Computed values

## Janus SnSSe (P3m1)
GW (G0W0@PBE) results
theoretical band gap: 1.4 eV
expt.: SnSSe (alloy, P-3m1): band gap = 1.59 eV (nanostructure, diffuse reflectance)

## potassium scandium titanium oxide KScTi$_{2}$O$_{6}$ (I$\bar{4}$2m, tetragonal), at 12 GPa
HSE03 results
theoretical band gap: 3.4 eV

## Ta2Mo2SeTe7 (Pm)
LDA results
theoretical band gap: 0.0 eV

## pyrite-type MgTe2 (Pa-3)
PBEsol results
theoretical band gap: 1.1 eV

## lead tin oxide PbSnO$_{2}$, ultrathin sheet
GLLB-SC results
theoretical band gap: 4.6 eV

## hexagonal LaBr3 (P63/m), +2.4% biaxial strain in the (0001) plane, other dimensions held
PBEsol results
theoretical band gap: 3.2 eV
expt.: unstrained LaBr3 (P63/m): optical gap = 5.4 eV (10 K, synchrotron luminescence excitation spectra)

## yttrium scandium oxide YScO$_{3}$ (P3m1, trigonal)
HSE06 results
theoretical band gap: 5.3 eV
expt.: YScO3 (phase not stated): band gap = 5.8 eV (film, co-sputtered on Ge)

## W$_{2}$HfCN$_{2}$ (P3m1, trigonal), at 2 GPa
SCAN results
theoretical band gap: 0.0 eV

## Sn$_{3}$SSe$_{2}$ (Cmmm, orthorhombic), +1.2% shear strain between [100] and [001]
LDA results
theoretical band gap: 0.0 eV

## SnGeBi4Te8 (C2/m)
PBEsol results
theoretical band gap: 0.0 eV

## Cs2HgO2 (I4/mmm)
PBE0@PBE results
theoretical band gap: 4.3 eV

## Zn$_{2}$SeTe (P3m1, trigonal), +2% uniaxial strain along [0001]
HSE06@PBE results
theoretical band gap: 1.1 eV
expt.: unstrained ZnSe0.5Te0.5 (alloy, F-43m): band gap = 2.3 eV

## lead zirconium selenide Pb$_{3}$Zr$_{2}$Se$_{7}$ (I4/mmm, tetragonal)
r²SCAN results
theoretical band gap: 0.2 eV

## BaSnZr2O6 (P4/mmm)
HSE06@PBE results
theoretical band gap: 4.3 eV

## LaY intermetallic (P3m1, trigonal), +1.5% shear strain between [1-100] and [11-20]
r²SCAN results
theoretical band gap: 0.0 eV
expt.: unstrained LaY (phase not stated): band gap = 0 eV (a metal, no gap)

## B2 ZnTi (Pm-3m)
LDA results
theoretical band gap: 0.0 eV